Computed values

MgZrZn [P4/nmm] was studied in GGA-PBEsol, where its volume per atom equals 19.1 Å³ per atom.
Within B1WC, BeCu2GeS4 [I-42m] is found to have a calculated band gap of 1.70 eV.
monoclinic RbCs3Fr2H6 [Cm] was studied in HSE, where its calculated band gap equals 3.13 eV.
cubic PbPd2Mn [Fm-3m] was studied in optB86b-vdW, where its magnetic moment per atom equals 1.06 μ_B/atom.
hexagonal CeSH [P6_3/mmc] was studied in rev-vdW-DF2+U, where its calculated band gap equals 0.00 eV.
NaLiZn2I6 [Cm] was studied in GGA-PBEsol, where its shear modulus (VRH average) equals 6.59 GPa, its modulus of elasticity (Hill average) equals 17.34 GPa, its Hill-averaged Poisson ratio equals 0.315, its longitudinal acoustic velocity (polycrystalline average) equals 2.328 km s⁻¹ and its transverse elastic wave velocity in the polycrystal equals 1.209 km s⁻¹.
VZrTa2Ge2 [I4mm] was studied in DFT-LDA (remark: doubtful: it includes the strain energy of another functional's geometry), where its ΔEf equals -0.38 eV/atom.
Within TASK, trigonal AlAgSe2 [P3m1] (+1% uniaxial strain along [1-100]) is found to have a calculated band gap of 2.35 eV. As measured, unstrained AlAgSe2 (I-42d) has a band gap of 2.55 eV.
AlNbO4 [Pnc2] (+0.8% uniaxial strain along [100]) was studied in DFT-LDA, where its calculated band gap equals 2.96 eV.
rhombohedral AlCrBi2O6 [R3] was studied in HSE, where its lowest Γ-point phonon frequency excluding acoustic modes (imaginary reported as negative) equals 78.43 cm-1.
tetragonal AgK5O2Te [P4/mmm] was studied in AK13 (remark: doubtful), where its conduction-band effective mass equals 1.44 mₑ.
Within MACE-MPA-0 (machine-learned potential), Cs3RbMg4Bi4 [I4mm] is found to have a ΔEf of -0.47 eV/atom.
monoclinic Cu2S [C2/m] was studied in vdW-DF-C09 (remark: doubtful: it relaxed to a cell whose proportions differ from the given one's by over 8%), where its volume per atom equals 13.9 Å³ per atom. Measurements on Cu2S (P43212) find a volume of 15.02 Å³/atom (diffraction).
IrSbS [P213] (on the lattice of CoSbS) was studied in DD-r2SCANH, where its calculated band gap equals 1.86 eV.
EuLaPt2Zn2 [P-3m1] was studied in r²SCAN (remark: without LO-TO splitting), where its top zone-centre optical mode equals 192 cm-1.
Within MACE-MPA-0+D3(BJ) (machine-learned potential), orthorhombic Y2OS2 [Cmc2_1] (remark: without LO-TO splitting) is found to have a top zone-centre optical mode of 411 cm-1.
Sn3PtO8 [Immm] was studied in r²SCAN, where its volume per atom equals 11.9 Å³ per atom.
Na4RaP2 [R-3m] (-3% uniaxial strain along [1-100], other dimensions held) was studied in N12-SX, where its calculated band gap equals 1.45 eV.
Hf3Ti2In [Cmmm] was studied in HSE, where its volume per atom equals 20.6 Å³ per atom.
orthorhombic Ga2InZnBa [Imm2] was studied in DFT-LDA, where its calculated band gap equals 0.00 eV.
cubic HfGe [Fm-3m] was studied in r²SCAN, where its mean free path of electrons at room temperature equals 13.37 nm.
In3GaSe4 [R3m] (+3% biaxial strain in the (0001) plane) was studied in r2SCAN+D3(BJ)-ATM, where its volume per atom equals 29.5 Å³ per atom.
Within DD-r2SCANH, tetragonal Li2NaBrI2 [I4/mmm] (at 3 GPa) is found to have a calculated minimum direct band gap of 6.836 eV.
monoclinic Mo3S3Se2Te [Cm] was studied in rVV10, where its volume per atom equals 20.8 Å³ per atom.
Within r2SCAN+SOC, rhombohedral Sn2NiBa [R-3m] is found to have a DOS within ~0.2 eV of EF of 0.419 states/eV per atom and a ⟨vF⟩ of 5.798 10⁵ m/s.
YScSe2O6F2 [Pm] was studied in GGA-PBEsol, where its ΔEf equals -2.38 eV/atom.
Within r²SCAN, hexagonal Ni5Nb [P-62m] is found to have a volume per atom of 11.5 Å³ per atom.
Within r²SCAN, Mo4Ir3Pt [Fmm2] is found to have a unit-cell edge length a of 5.499 angstrom, a lattice constant b of 8.879 angstrom, a cell length c of 9.705 angstrom, a crystallographic density Dx of 16.20 g/cc and a mean nearest-neighbour distance of 2.718 angstrom.
Within GGA-PBEsol, tetragonal AlLa2CaO [P4/mmm] (remark: without LO-TO splitting) is found to have a top zone-centre optical mode of 347 cm-1.
Within GGA-PBEsol, Hf2Mo2CN2 [Imm2] (on the lattice of Hf2Nb2CN2) is found to have a calculated band gap of 0.00 eV.
Ca4Si2Se7S [Pm] was studied in r²SCAN, where its ε∞ (isotropic average) equals 5.364 and its zero-frequency electronic refractive index (directional average) equals 2.316.
Within GGA-PBEsol, tetragonal Cd5S3Se2 [I-4m2] (remark: doubtful) is found to have a static k value of 10.6.